First-principles data

Tl₂Te₅ (space group I4/m) | PW91 | volume 36.3 Å³ per atom
MgS (space group F4̄3m) | PET-OMAD-S (machine-learned potential) | volume 22.5 Å³ per atom; vs lab value: MgS (Fm-3m): volume = 17.61 Å³/atom (diffraction)
PbZrO₂Se (space group P4/mmm) | DFT (LDA) | volume 18.2 Å³ per atom
Si₂GeSn (space group P3m1), at 1 gigapascals | DFT-r2SCAN | volume 23.9 Å³ per atom
Zn2SSe (space group R3m) | PET-OMAD-S (machine-learned potential) | volume 20.7 Å³ per atom
MgZnO2 (space group P3m1) | DFT (LDA) | volume 11.6 Å³ per atom
AgCuS (space group P4/nmm), ε_biax = +2.4% in the (100) plane | PET-MAD-S 1.6 (machine-learned potential) | volume 16.3 Å³ per atom; vs lab value: unstrained AgCuS (Pmc21): volume = 17.63 Å³/atom (120 K, diffraction)
ZrTaC₂ (space group R3̄m) | DFT-PBEsol | volume 11.8 Å³ per atom
CaCdZnO3 (space group P3m1), -4.5% biaxial strain in the (0001) plane | DFT-PBEsol | volume 14.3 Å³ per atom
Li₇SbO₆ (space group R3) | PET-OMAD-S (machine-learned potential) | volume 9.3 Å³ per atom; vs lab value: volume = 9.05 Å³/atom (diffraction)
MnFeNi₂ (space group Pmmm) | SevenNet-l3i5 (machine-learned potential) | volume 11.3 Å³ per atom
GeSi₂C₂Sn (space group Cm) | DFT-PBE | volume 15.5 Å³ per atom
W3TeO12 (space group Pmmm) | DFT-PBEsol | volume 13.7 Å³ per atom
AlGaO3 (space group Pnma) | DFT-PBEsol | volume 9.3 Å³ per atom
ZrCoSi2 (space group P4/mmm) | PET-OMat-S (machine-learned potential) | volume 14.3 Å³ per atom
MgZn2O3 (space group Cm), +2% biaxial strain in the (010) plane | MACE-MPA-0+D3(BJ) (machine-learned potential) | volume 12.3 Å³ per atom
In₂AlN₂As (space group P3m1) | PET-OMat-S (machine-learned potential) | volume 17.8 Å³ per atom
MnCdGa₄ (space group I4/mcm) | DFT-PBE | volume 18.5 Å³ per atom
CdHgSeTe (space group P3m1) | Stillinger-Weber (force field) | volume 30.7 Å³ per atom
SnGeSeTe (space group Pmn2₁), -0.75% uniaxial strain parallel to [100] | rev-vdW-DF2 | volume 27.9 Å³ per atom
Ni4GeSi3 (space group R3), +1% biaxial strain in the (0001) plane | DFT (LDA) | volume 11.3 Å³ per atom
LaRu3Si2 (space group P6/mmm), -2.4% biaxial strain in the (0001) plane | DFT (LDA) | volume 15.7 Å³ per atom; vs lab value: unstrained LaRu3Si2 (P63/m): volume = 16.55 Å³/atom (diffraction)
Pt₇Sb (space group Fm3̄m) | DFT-PBEsol | volume 15.7 Å³ per atom
CaF2-type CoSi₂ | DFT-r2SCAN | volume 12.5 Å³ per atom; vs lab value: volume = 12.87 Å³/atom (diffraction)
wurtzite ZnSe (space group P6₃mc) | TPSS | volume 23.3 Å³ per atom; vs lab value: volume = 22.39 Å³/atom (diffraction)
NaOH (space group R3m) | r²SCAN+D4 | volume 9.6 Å³ per atom; vs lab value: NaOH (P21/m): volume = 10.98 Å³/atom (diffraction)
InLiO (space group P4/mmm), ε_biax = +4.5% in the (110) plane | rSCAN | volume 13.8 Å³ per atom
WO₂ (space group R3m) | PBE+D3(BJ) | volume 11.6 Å³ per atom; vs lab value: WO2 (P21/c): volume = 11.09 Å³/atom (diffraction)
EuPt₄Ge₁₂ (space group Im3̄) | PBE+U | volume 19.7 Å³ per atom
Ni₂Cu₃ (space group C2/m), ε_biax = +2% in the (001) plane | MACE-MPA-0 (machine-learned potential) | volume 11.7 Å³ per atom
Ga₂Al₂SiO₈ (space group C2/m) | DFT-PBEsol | volume 10.2 Å³ per atom
Ta2W3CN4 (space group Amm2), -0.5% uniaxial strain along [001] | PET-MAD-S 1.6 (machine-learned potential) | volume 10.4 Å³ per atom